Simulation summary

We ran DSH on NaZnSH in R$\bar{3}$m, no. 166 (lattice fixed to that of NaZnSeH) and found that its calculated minimum direct energy gap is 4.360 eV.
When Zr2TiCo6Ge3 in Immm is calculated with r2SCAN, the average distance between Zr and its 8 nearest neighbours is 2.615 angstrom.
When CaScSeS in R3m, no. 160 is calculated with HSE12s (remark: without LO-TO splitting), the ω$_{max}$(Γ) is 301 cm⁻¹.
When CsTlIn2I4 in P2/m (+1% uniaxial strain along [010]) is calculated with PBEsol, the volume per atom is 43.8 Å^3/atom.
When α-germanium selenide in Pnma, no. 62 (ε_[010] = +1%, uniaxial) is calculated with rVV10, the ΔE vs. the undeformed cell is 0.333 meV atom⁻¹ and the longitudinal stress in uniaxial tension (+) or compression (−) is 0.418 GPa.
When Ag$_2$PbTiS$_2$Se$_2$ in C2, no. 5 is calculated with HSE06 (remark: doubtful: it relaxed to a cell whose proportions differ from the given one's by over 8%), the calculated E$_g$ is 1.91 eV.
When Ta4GeP3 in C2 is calculated with PBEsol, the density of states within about 0.4 eV of the Fermi energy is 0.466 states/eV per atom, the Voigt–Reuss–Hill shear modulus is 112.0 GPa, the VRH Young's modulus is 284.5 GPa, the ω$_{max}$(Γ) of the simulation cell is 410.5 cm⁻¹, the Poisson's ratio from the Hill-averaged bulk and shear moduli is 0.271 and the isotropic aggregate V$_P$ is 5.536 km s⁻¹.
When VZnBr$_4$ in C2/m, no. 12 (lattice fixed to that of VCdBr$_4$) is calculated with PBEsol+DMFT, the calculated E$_g$ is 2.38 eV.
When wurtzite zinc selenide in P6$_3$mc, no. 186 (biaxially strained by +2% in the (11$\bar{2}$0) plane) is calculated with PBEsol, the lowest zone-center optical phonon frequency (negative if imaginary) is 56.49 cm⁻¹, the Tr(κ$_L$)/3 at room temperature is 14.29 W/m·K, the κ$_{lat}$ ⊥ c at room temperature is 14.12 W/m·K, the lattice contribution to the c-axis thermal conductivity at room temperature is 14.65 W/m·K and the directionally averaged lattice thermal conductivity at room temperature without isotope scattering is 14.98 W/m·K. Measurements on unstrained ZnSe (F-43m) find a thermal conductivity of 19 W/(m K) (300 K) and a thermal conductivity of 0.19 W/(cm K), or 19 W/(m K) (298 K). Measurements on unstrained ZnSe (sphalerite, F-43m) find a thermal conductivity of 19 W/(m K).
When Ga4B2As3Sb3 in P3m1 (+1.5% biaxial strain in the (0001) plane, other dimensions held) is calculated with PBEsol, the ΔE vs. the undeformed cell is 4.613 meV atom⁻¹ and the average in-plane stress (tensile positive) is 2.143 GPa.
When BeZnSe$_2$ in Pna2$_1$, no. 33 (at 3 gigapascals) is calculated with PBEsol, the calculated E$_g$ is 2.72 eV.
We ran PBE0 on Cs$_2$SiCl$_5$Br in I4mm, no. 107 and found that its calculated minimum direct energy gap is 4.856 eV.
We ran MACE-MPA-0 (machine-learned potential) on Ti$_4$N in Cmmm, no. 65 (remark: without LO-TO splitting) and found that its ω$_{max}$(Γ) is 495 cm⁻¹.
We ran PBEsol on D022 VPd3 in I4/mmm (+1.5% shear strain between [100] and [001]) and found that its density of states within about 0.2 eV of the Fermi energy is 0.834 states/eV per atom, its average Fermi velocity is 2.904 10⁵ m/s, its spin polarisation near the Fermi level is 20.09 %, its highest spin magnetic moment among all atomic sites is 0.334 μB, its ΔE vs. the undeformed cell is 1.255 meV atom⁻¹ and its shearing stress (τ) is 1.900 GPa.
We ran Stillinger-Weber (force field) on zincblende cadmium sulfide in F$\bar{4}$3m, no. 216 and found that its volume per atom is 24.8 Å^3/atom. In experiments on it, the volume is 24.81 Å³/atom (diffraction).
We ran HISS+SOC on ordered In$_{0.75}$Ga$_{0.25}$As in Pmm2, no. 25 and found that its calculated minimum direct energy gap is 0.687 eV. In experiments on In0.75Ga0.25As (alloy, F-43m), the band gap is 0.57 eV (12 K, band-to-band photoluminescence peak).